Simulation summary

Nb2O5 (Pmmn); SevenNet-l3i5 (machine-learned potential); volume per atom: 15 Å³/atom [experiment: Nb2O5 (C2/c): volume = 11.91 Å³/atom (diffraction)]